compound	symmetry	system	theory	remark	result	expt.
GeBiSbTe₄	-	atomically thin sheet	DFT (PBEsol)	doubtful	E_vac − E_CBM 4.96 eV	-
ordered Si₀.₃₇₅Ge₀.₆₂₅	P4̄3m	-	DFT (PBEsol)	-	unit cell dimension a 5.588 Å; mass density 4.259 g cm⁻³; mean NN distance 2.415 Å	-
3R-WS2	R3m	-	GFN1-xTB (tight binding)	-	average volume per atom 16.9 A^3/atom	volume = 17.74 Å³/atom (diffraction)
GeSe₂	-	atomically thin sheet, in-plane εxx = εyy = +3.2%	PBE+D3(BJ)	doubtful: the gap is so narrow that the bands may be crossed or inverted	computed bandgap energy 0.06 eV	-
NiCu₃	Pm3̄m	-	r2SCAN meta-GGA	doubtful	electronic DOS in a window of about ±0.2 eV centered on the Fermi energy 0.508 states/eV per atom; average Fermi velocity 4.599 10⁵ m/s	-
MgCr₂Si₂O₈	P3̄c1	-	PBE+U	-	unit cell dimension a 5.017 Å; lattice parameter c 15.02 Å	-
IrCoAl₂	P4/mmm	-	MACE-MPA-0 (machine-learned potential)	without LO-TO splitting	maximum zone-center phonon frequency (no LO-TO splitting) 388 cm^-1	-
SC16 AlAs	-	-	HSE06 hybrid DFT	-	computed bandgap energy 0.99 eV	AlAs (zincblende): band gap = 2.23 eV (indirect, X valley)
ordered NbTi₃Si₃.₅Ge₀.₅	Pmmm	at a pressure of 6 GPa	r2SCAN meta-GGA	-	electronic DOS in a window of about ±0.4 eV centered on the Fermi energy 0.531 states/eV per atom	-
K₂TiMoO₆	P4/mmm	at a pressure of 15 GPa	PET-OMat-S (machine-learned potential)	-	average volume per atom 11.4 A^3/atom	-
NbAsP	Cm	-	DFT (PBEsol)	-	average volume per atom 16.7 A^3/atom	-
CdPSe3	R-3	-1% biaxial strain in the (0001) plane	PET-OMAD-S+D3(BJ) (machine-learned potential)	-	energy relative to the unstrained structure 1.417 meV per atom; average of the two in-plane principal stresses (tension taken as positive) -1.027 GPa	-
PdAuSn₈	C222	-2.25% (001) biaxial strain, out-of-plane dimension fixed	DFT (PBEsol)	doubtful	energy relative to the unstrained structure 14.10 meV per atom	-
ordered Mg₀.₅Cd₀.₅PbO₃	R3	-	DFT (PBE)	doubtful: the gap is so narrow that the bands may be inverted	me* 0.12 mₑ	-
InCuSn₂	P6̄m2	-	PET-OMat-S (machine-learned potential)	-	GH 11.85 GPa; E_Hill 33.16 GPa; c11 70.14 GPa; c12 50.30 GPa; c13 47.25 GPa; c33 65.71 GPa	-
WReS3Se	P3m1	-	PBE+D3(BJ)	-	average volume per atom 17.6 A^3/atom	-